{"formula": "monoclinic Cr₃Rb₂Se₄", "sg": "Cm, #8", "xc": "r²SCAN+rVV10", "electron band mass [mₑ]": 1.00}
{"formula": "cubic AlPdTa₆", "sg": "Pm3̄, #200", "xc": "r²SCAN+rVV10", "magnetic moment per atom [μB/atom]": 0.00}
{"formula": "trigonal ScLiTe₂", "sg": "P3m1, #156", "xc": "r²SCAN+rVV10", "minimum optical phonon frequency at q = 0 [cm^-1]": 81, "frequency of the highest optical mode at the Γ point (LO–TO splitting included) [cm^-1]": 391}
{"formula": "monoclinic Bi₃Ba₂Li", "sg": "P2₁/m, #11", "xc": "r²SCAN+rVV10", "magnetic moment per atom [μB/atom]": 0.00}
{"formula": "monoclinic Zn₅Sb₂Br₄", "sg": "C2, #5", "xc": "r²SCAN+rVV10", "calculated smallest direct gap [eV]": 1.54}
{"formula": "YbNiN", "sg": "P42/mmc", "xc": "DFT-r2SCAN", "remark": "the magnetic order is undecided", "largest local moment [μ_B]": 0.13, "Js [T]": 0.00, "magnitude of the spin polarization at the Fermi level [%]": 29, "FM stabilisation energy against the most favourable competing order [meV per magnetic atom]": 0.0}
{"formula": "cubic SnLu₃C", "sg": "Pm3̄m, #221", "xc": "DFT-r2SCAN", "E_f [eV/atom]": -0.77}
{"formula": "cubic CdNb₆Sb", "sg": "Pm3̄, #200", "xc": "DFT-r2SCAN", "mass per unit volume [g/cm^3]": 8.90, "decomposition energy ΔEd (compound minus competing phases) [meV/atom]": 101, "cohesive energy Ec [eV/atom]": 5.36, "D(EF) [per eV per atom]": 1.29}
{"formula": "cubic Sn₂K₂O₃", "xc": "r²SCAN+rVV10", "static k value": 8.7}
{"formula": "tetragonal thallium monotelluride (TlTe)", "sg": "I4/mcm, #140", "experiment": "density 8.42 g/cm³ (tetragonal)", "xc": "r²SCAN+rVV10", "mass per unit volume [g/cm^3]": 8.46, "decomposition energy ΔEd (compound minus competing phases) [meV/atom]": -2, "cohesive energy Ec [eV/atom]": 2.70, "D(EF) [per eV per atom]": 0.29}
{"formula": "beta-stannous selenide", "sg": "Cmcm, #63", "experiment": "SnSe (orthorhombic layered (GeS type), Pnma): band gap 0.8 eV (single crystal, 300 K, optical reflectance)", "xc": "DFT-HSE06", "calculated energy gap [eV]": 0.48}
{"formula": "cubic PtNa₂H₆", "sg": "Fm3̄m, #225", "xc": "DFT-r2SCAN", "E_f [eV/atom]": -0.44}
{"formula": "KB2F7", "sg": "C2", "xc": "r²SCAN+rVV10", "static k value": 3.9}
{"formula": "cubic IrThSb", "sg": "F4̄3m, #216", "case": "gap: HSE06, wavelength: 589, thickness: 500", "xc": "PBE with spin-orbit coupling, by independent particles and with the shift to HSE06's gap, where absorption reaches 1 per μm", "E(α = 1 μm⁻¹) with SOC [eV]": 0.99}
{"formula": "LiAlGe", "sg": "P4/nmm", "xc": "DFT-r2SCAN", "mass per unit volume [g/cm^3]": 3.23, "cohesive energy Ec [eV/atom]": 3.29, "D(EF) [per eV per atom]": 0.066}
{"formula": "orthorhombic ordered NbSI₀.₅Br₀.₅", "sg": "Imm2, #44", "xc": "an independent-particle absorption spectrum (r²SCAN+rVV10, shifted to HSE06's gap)", "photon energy at which the absorption coefficient reaches 1 μm⁻¹ [eV]": 0.92, "electronic contribution to the relative permittivity at the independent-particle level": 9.19, "polarization anisotropy of the absorption onset [eV]": 0.44, "calculated energy of the absorption threshold above the fundamental gap [eV]": 0.00}
{"formula": "cubic BaKP", "sg": "F4̄3m, #216", "xc": "r²SCAN+rVV10", "electron DOS mass [mₑ]": 0.92, "minimum directional electron effective mass [mₑ]": 0.81, "electron effective mass in the heaviest direction [mₑ]": 0.81, "energy separation to the next conduction band at the CBM [eV]": 1.35, "hole density-of-states effective mass [mₑ]": 9.24, "lowest hole effective mass in any crystal direction [mₑ]": 1.71}
{"formula": "trigonal MoKAsO₆", "sg": "P312, #149", "xc": "r²SCAN with independent particles and HSE06's gap, at long wavelengths", "IPA birefringence Δn(0) in the static limit": 0.203, "n(0) (IPA)": 2.02}
{"formula": "chalcopyrite copper thiogallate", "experiment": "electron mass 0.13 m_e (phase-shift-difference)", "xc": "DFT-r2SCAN", "electron band mass [mₑ]": 0.19}
{"formula": "orthorhombic SnK₂As₂", "sg": "Ibam, #72", "xc": "DFT-r2SCAN", "ε∞": 6.07}
{"formula": "zircon-type lutetium vanadate", "xc": "DFT-r2SCAN", "ε∞": 4.14, "minimum optical phonon frequency at q = 0 [cm^-1]": 97, "frequency of the highest optical mode at the Γ point (LO–TO splitting included) [cm^-1]": 972, "mean polar phonon frequency [cm^-1]": 212}
{"formula": "monoclinic AgNaF₄", "sg": "C2/m, #12", "xc": "HSE06, on the structure from r²SCAN, of the electrons alone, at long wavelengths", "birefringence Δn calculated with HSE06": 0.289, "n (HSE06)": 1.579}
{"formula": "anti-K2NiF4-type Ca₄As₂O", "xc": "DFT-HSE06", "calculated smallest direct gap [eV]": 2.21, "mass per unit volume [g/cm^3]": 3.41, "decomposition energy ΔEd (compound minus competing phases) [meV/atom]": -49}
{"formula": "tetragonal bismuth antimonide (BiSb)", "sg": "I4mm, #107", "xc": "DFT-r2SCAN", "solar-weighted absorptance of a planar surface [%]": 18, "negative of the ratio of the real to the imaginary part of the permittivity at 633 nm": 1.88, "optical reflectivity at a wavelength of 633 nm [%]": 81, "variation of reflectance R with polarisation at 633 nm [points]": 44}
{"formula": "KSrIr", "sg": "P-3m1", "xc": "r²SCAN+rVV10", "remark": "the magnetic order is undecided", "magnetic moment per atom [μB/atom]": 0.00}
{"formula": "tetragonal ScSbTe", "sg": "P4/nmm, #129", "xc": "r²SCAN+rVV10", "volume per atom [Å³/atom]": 25.2}
{"formula": "LiSrN", "sg": "P42/mmc", "xc": "r²SCAN+rVV10", "remark": "without LO-TO splitting", "highest Γ-point phonon frequency [cm^-1]": 615}
{"formula": "tetragonal strontium hydride chloride (SrHCl)", "sg": "P4/nmm, #129", "xc": "DFT-HSE06", "calculated smallest direct gap [eV]": 5.04}
{"formula": "trigonal K₂B₂P₂O₇", "sg": "P3̄m1, #164", "xc": "r²SCAN+rVV10", "volume per atom [Å³/atom]": 12.0}
{"formula": "orthorhombic Pd₃Rb₂Te₄", "sg": "Fddd, #70", "case": "temperature: 300", "xc": "DFT-r2SCAN", "r2SCAN-BTE phonon thermal conductivity at 300 K, maximised over all directions [W/m·K]": 0.68, "300 K lattice thermal conductivity (LTC) in the lowest-κ direction from r2SCAN Boltzmann transport calculations [W/m·K]": 0.21, "max-to-min anisotropy ratio of the phonon thermal conductivity at 300 K from r²SCAN BTE calculations": 3.31, "r2SCAN-BTE orientationally averaged lattice thermal conductivity at 300 K in the isotopically pure limit [W/m·K]": 0.51, "mean relative phonon linewidth at 300 K (r2SCAN) [%]": 3.1, "off-diagonal share of κ_lat at 300 K with the r2SCAN meta-GGA [%]": 16}
{"formula": "hexagonal TaCdS₂", "sg": "P6₃/mmc, #194", "xc": "r²SCAN+rVV10", "volume per atom [Å³/atom]": 20.2}
{"formula": "La3ZrBi2Sb3", "sg": "P63/mcm", "case": "wavelength: 633, thickness: 10", "xc": "r²SCAN+rVV10, from the optical spectrum", "plasma frequency of the Drude term [eV]": 3.11}